When Sc3O [P-3m1, trigonal] is calculated with SCAN, the volume is 18.9 Å³/atom. When HfSn3O8 [P2] is calculated with r2SCAN+rVV10, the volume is 11.9 Å³/atom. We ran r2SCAN+rVV10 on LiMgGa3SiTe2Se6 [P1, triclinic] and found that its volume is 26.1 Å³/atom. When TlCd3O(OH)4F3 [P2_1, monoclinic] is calculated with HSE06+D3, the volume is 11.2 Å³/atom. We ran HSE06 on NaLiCuPO4 [P3_2, trigonal] and found that its volume is 12.3 Å³/atom. We ran r2SCAN+rVV10 on Mg7W3Mo3(OH)2N12 [P3m1, trigonal] and found that its volume is 9.2 Å³/atom. We ran r²SCAN on Ti2TcAl [Cmcm, orthorhombic] and found that its volume is 15.4 Å³/atom. We ran r²SCAN on Na2Cr2O7 [P-1, triclinic] and found that its volume is 13.9 Å³/atom. In experiments on Na2Cr2O7 (P-1), the volume is 14.97 Å³/atom (diffraction). We ran r²SCAN on TiGeO4 [P2/c, monoclinic] and found that its volume is 9.7 Å³/atom. We ran r²SCAN on TiNbO4 [P2_1/c, monoclinic] and found that its volume is 11.2 Å³/atom. We ran r²SCAN on SrLa2Cu2O7 [I4mm, tetragonal] and found that its volume is 12.4 Å³/atom. We ran r2SCAN+U+rVV10 on NaCrF6 [Pnma] and found that its volume is 12.6 Å³/atom. We ran r2SCAN+rVV10 on Mg3HgSn2Se8 [C2/m] and found that its volume is 24.1 Å³/atom. When KSbO3-type Bi3Ir3O11 is calculated with r²SCAN, the volume is 12.2 Å³/atom. We ran r²SCAN on Hf12N13 [P-1] and found that its volume is 11.9 Å³/atom. We ran r²SCAN on YbMn2AsN [Cmcm, orthorhombic] and found that its volume is 15.3 Å³/atom. When Ta3Hg2C2 [R-3m, rhombohedral] is calculated with r²SCAN, the volume is 15.1 Å³/atom. When RuNbO4 [I4_1md, tetragonal] is calculated with r²SCAN, the volume is 11.2 Å³/atom. We ran OFR2 on Pd9Pt2Ge2Te4 [Fmm2] and found that its volume is 18.4 Å³/atom. We ran HSE06 on HfO2 [P4_2/nmc, tetragonal] and found that its volume is 11.1 Å³/atom. Experimentally, HfO2 (P21/c) has a volume of 11.53 Å³/atom (diffraction). We ran r²SCAN on Pb8ThZr6TcO24 [R3, rhombohedral] and found that its volume is 14.5 Å³/atom. When PdCu2Be6 [I4/mmm, tetragonal] is calculated with r2SCAN+rVV10, the volume is 9.4 Å³/atom. We ran r²SCAN on ordered Ga0.5Al1.5O3 [P2_1, monoclinic] and found that its volume is 8.6 Å³/atom. When Ba4Ce3O9(O2) [P-1, triclinic] is calculated with r²SCAN, the volume is 17.3 Å³/atom. We ran r2SCAN+rVV10 on AgCdSb2Se3S2 [R3m, rhombohedral] and found that its volume is 25.7 Å³/atom. We ran r2SCAN+rVV10 on wurtzite AlN [P6_3mc, hexagonal] and found that its volume is 10.4 Å³/atom. In experiments on it, the volume is 10.43 Å³/atom (diffraction). When Bi3Mo4Sb3Te8 [P3] is calculated with r2SCAN+D4, the volume is 31.7 Å³/atom. We ran r²SCAN on Sc6Zr14CdB38Bi [P3m1, trigonal] and found that its volume is 10.9 Å³/atom. When CuMg2BS4 [Pmn21] is calculated with r²SCAN, the volume is 18.2 Å³/atom. We ran r²SCAN on BaMg2I6 [P-31m] and found that its volume is 41.5 Å³/atom. When Zr8ON10 [R-3m, rhombohedral] is calculated with r²SCAN, the volume is 12.3 Å³/atom. When W2CoIn [Cmcm, orthorhombic] is calculated with r²SCAN, the volume is 16.5 Å³/atom.